Ag6Hg3In2 (P-3) by r²SCAN → magnetic moment 0.00 μ_B/atom
HoIrSn (P-62m), neutral holmium vacancy (V_Ho) by r²SCAN (remark: 4f moments left out) → change in net spin moment caused by a single vacancy 0.00 μB
CoZrSe (P4/nmm) by r2SCAN+rVV10 → formation energy -0.70 eV atom⁻¹
Ta2Ru4SnGe (P4/mmm) by r²SCAN → shear modulus μ 98 GPa, modulus of elasticity in tension 260 GPa
andalusite (Al2SiO5) by r²SCAN → self-trapping energy of the hole polaron 1.17 eV, position of the hole polaron level relative to the valence band edge 2.71 eV
BaCuScSe3 (Cmcm) by HSE → theoretical smallest direct band-gap energy E_g,dir 1.75 eV, theoretical SOC-corrected band gap 1.37 eV
AuGaS2 (Ibam) by HSE06+D3 → V/N 20.7 Å^3/atom
YFe5Ge (P4/nmm) by r²SCAN → bulk modulus 117 GPa
CaLaYO4 (Pnma), (100) slab by r²SCAN → surface energy per unit area 1.33 J/m^2
V2Fe (I4/mmm) by r²SCAN → bulk modulus 133 GPa
SrLa2Se4 (I-42d) by r²SCAN → formation energy -2.36 eV atom⁻¹
HfPd2Ag2 (Cmmm), (151) surface by GGA-PBEsol → surface energy per unit area 1.46 J/m^2
Er2RhAs2 (P6_3/mmc), (11-28) slab by r2SCAN+rVV10 → surface energy per unit area 1.29 J/m^2
BiO2 (C2/c) by r2SCAN+rVV10 → formation energy -1.18 eV atom⁻¹
RbSrSb (P4/nmm) by r2SCAN+rVV10 → density ρ 3.63 g/cc, formation energy with respect to competing phases 29 meV per atom, crystal binding energy relative to isolated atoms 2.81 eV atom⁻¹
FeGaAlSe4 (I-4) by HSE → theoretical band gap E_g 2.39 eV
ZnP2 (Pna2_1) by r²SCAN → bulk modulus 77 GPa; vs measured: ZnP2 (P41212): bulk modulus = 63.6 GPa (single crystal, ultrasonic velocities)
NiV2F12 (R-3) by optB86b-vdW → density ρ 3.50 g/cc, formation energy with respect to competing phases -16 meV per atom
Zr6MnBi2 (P-62m), face: (0 0 1) by r2SCAN, with faces that a learned potential relaxed and DFT didn't → formation energy of a 5 nm nanoparticle from MLIP-relaxed slabs (no DFT relaxation) -0.066 eV atom⁻¹
SrPd5Pt3TlSi8 (Pm) by r²SCAN → magnetic moment 0.00 μ_B/atom
Li2HoYTe4 (P2/m) by HSE (remark: 4f levels left out) → theoretical smallest direct band-gap energy E_g,dir 1.03 eV, theoretical SOC-corrected band gap 0.76 eV
Hf2NbMo2C4H (C2/m), (010) slab by GGA-PBEsol → surface energy per unit area 1.69 J/m^2
GdY6HfSi8O28 (P1) by r²SCAN → formation energy -3.42 eV atom⁻¹
GdSc22CrTe12S24 (Pmm2) by r2SCAN+rVV10 (remark: the magnetic order is undecided) → magnetic moment 0.07 μ_B/atom